Benchmark for CsLiTiF6 (Pbcn)

Volume
- calculated, r2SCAN meta-GGA: 15.58 Å³/atom
- measured: 15.73 Å³/atom (295 K, diffraction)